formula; space group; case; functional; remark; result; experimental value
Al5InP4As2; Cm; -; PET-MAD-S 1.6+D3(BJ) (machine-learned potential); -; "GH 41.72 GPa; Young's modulus (Voigt–Reuss–Hill average) 105.8 GPa; maximum phonon frequency at Γ (simulation cell) 449.1 cm^-1; enthalpy of mixing ΔH_mix from the Cm end members In₃P₂As and Al₃P₂As 13.86 meV atom⁻¹; VRH Poisson's ratio 0.268; Vickers hardness (empirical model) 6.300 GPa"; -
ordered ZnS₀.₅Se₀.₅; No. 186; (10-10) surface plane, slab thickness = 6.8 Å; HSE06@PBE; -; calculated E_gap 2.76 eV; -
GeSi3; Pmma; P substituting for Si (site 3 of 3), 1 in 24; GGA-PBEsol; doubtful; ΔE_sub 0.17 eV; -
Si₃C; -; (11-20) thin film, slab thickness of about 8 Å; GGA-PBE; -; calculated E_gap 0.00 eV; -
TiSiC2; P3m1; -; GGA-PBE; -; "calculated maximum gap around the Fermi energy 1.071 eV; calculated energy gap between occupied and unoccupied states 1.071 eV"; -
ordered Sc₀.₇₅In₀.₂₅N; No. 69; S dopant on a N site (SN) (site 2 of 3), 1 in every 16 substituted; DFT-LDA; -; "calculated maximum gap around the Fermi energy 0.683 eV; calculated energy gap between occupied and unoccupied states 0.000 eV"; -
YScInGaN₄; No. 10; -; SevenNet-l3i5 (machine-learned potential); -; mean atomic volume 12.4 Å³ per atom; -
CoNiSi; No. 216; -; GGA-PBEsol; -; "D(E) averaged from about 0.2 eV below to about 0.2 eV above EF 1.591 states/eV per atom; ⟨vF⟩ 1.942 10⁵ m/s; spin polarization near EF -64.88 %; maximum atom-resolved spin moment 1.174 μ_B"; -
SnSTe; P3m1; sheet, 4 layers; r2SCAN+rVV10; -; calculated E_gap 0.00 eV; -
stishovite (silica); -; -; HSE; -; "calculated maximum gap around the Fermi energy 7.110 eV; calculated energy gap between occupied and unoccupied states 7.110 eV"; optical gap 8.75 eV (single crystal, 290 K, optical absorption threshold)
ordered In₀.₅Al₀.₅As₀.₂₅Sb₀.₇₅; No. 38; -; GGA-PBEsol; doubtful; "GH 23.56 GPa; Young's modulus (Voigt–Reuss–Hill average) 60.66 GPa; VRH Poisson's ratio 0.287; Vickers hardness (empirical model) 3.557 GPa; longitudinal sound velocity vl (polycrystalline) 3.983 km/s; transverse wave speed cT in a polycrystalline solid 2.176 km/s"; -
FeB-type titanium monosilicide; -; (001) surface plane, slab thickness = 7.5 Å; GGA-PBE; -; work function 4.07 eV; -
ordered PbS₀.₅Se₀.₅; No. 166; neutral Se vacancy (VSe), calculated in a cell of 28 atoms; GGA-PBE; -; "average outward displacement of the defect's nearest neighbors -0.074 Å; maximum atomic displacement in the host lattice 0.079 Å"; -
KLaAl₈; No. 12; (010) surface plane, slab thickness = 6.6 Å; PET-OMat-S (machine-learned potential); -; surface energy σ 0.76 J m⁻²; -
Ge3As4; P-43m; neutral Ge vacancy, 28-atom cell, Ge-rich; PET-OMat-S (machine-learned potential); -; ΔEf 0.65 eV; -
K₂HN; No. 160; -; GGA-PBE; doubtful; directional harmonic mean hole mass ⟨1/mh*⟩⁻¹ 3.301 m₀; -
bismuth selenobromide; No. 62; -; r²SCAN; -; "density ρ 6.366 g/cm^3; mean nearest-neighbor separation 2.845 Å; cell parameter a 8.077 Å; lattice constant b 4.118 Å; lattice parameter c 11.54 Å; Br–neighbour distance averaged over the 2 closest atoms 3.060 Å"; density 6.94 g/cm³ (298 K, X-ray), a = 8.214, b = 4.108, c = 10.477 Å (powder XRD, on the paper's own axes)
zinc-blende gallium arsenide; -; (110) surface plane, slab thickness = 22.4 Å; HSE06@PBE; -; calculated E_gap 1.12 eV; bulk GaAs (zincblende, F-43m): band gap 1.42 eV (300 K, spectroscopic ellipsometry)
NiAs-type chromium monotelluride; -; (10-10) surface plane, slab thickness = 7.1 Å; GGA-PBEsol; -; work function 4.51 eV; -
ordered Ge₀.₅Si₀.₅O₂; No. 65; (010) surface plane, slab thickness = 12.4 Å; GGA-PBEsol; doubtful: it includes the strain energy of another functional's geometry; surface energy σ 1.16 J m⁻²; -
W4GaS8; F-43m; (001) surface, 4.9 Å film; GGA-PBE; -; surface energy σ 0.43 J m⁻²; -
pyrite-type zinc disulfide; -; (001) surface plane, slab thickness = 9.0 Å; HSE06@PBE; -; valence band maximum below the vacuum level 5.80 eV; -
RhIrO₄; No. 65; (010) surface plane, slab thickness = 6.4 Å; GGA-PBEsol; -; work function 6.21 eV; -
In₆AsP₂Sb₃; No. 157; (10-10) surface plane, slab thickness = 20.1 Å; B3LYP+D4; doubtful: the step to a band edge, which was taken from another method's bands, may not hold here; calculated E_gap 0.70 eV; -
AlBNP; No. 187; neutral B-on-Al antisite defect (BAl), calculated in a cell of 48 atoms; PBE+D3(BJ); -; calculated energy gap between occupied and unoccupied states 0.150 eV; -
SbTaS₂Se₂; No. 187; I dopant on a S site (IS), doped with 12.5% iodine; DFT-LDA; -; D(E) averaged from about 0.4 eV below to about 0.4 eV above EF 0.553 states/eV per atom; -
MoPb₂; No. 181; -; GGA-PBEsol; -; B0 106 GPa; -
dhcp cobalt; -; -; GGA-PBE; -; mean atomic volume 10.8 Å³ per atom; Co (Fm-3m): volume 11.13 Å³/atom (291 K, diffraction)
WC-type tantalum nitride; -; neutral N vacancy (VN), 36-atom simulation cell, N-rich chemical potentials; GGA-PBE; doubtful: it includes the strain energy of another functional's geometry; ΔEf 5.16 eV; -
GeCSi₆O₁₆; No. 81; -; SevenNet-0 (machine-learned potential); -; B0 32 GPa; -
silver copper sulfide; No. 63; (100) surface plane, slab thickness = 5.9 Å; vdW-DF-C09; -; calculated lowest direct bandgap 1.747 eV; bulk AgCuS (room-temperature orthorhombic (beta), Cmc21): band gap 0.9 eV (optical diffuse reflectance)
CaCd₂Sb₂; No. 164; -; GGA-PBEsol; -; "cell parameter a 4.639 Å; lattice parameter c 7.491 Å; density ρ 6.047 g/cm^3; mean nearest-neighbor separation 2.931 Å; Ca–neighbour distance averaged over the 6 closest atoms 3.205 Å"; a = 4.649, c = 7.597 Å (diffraction)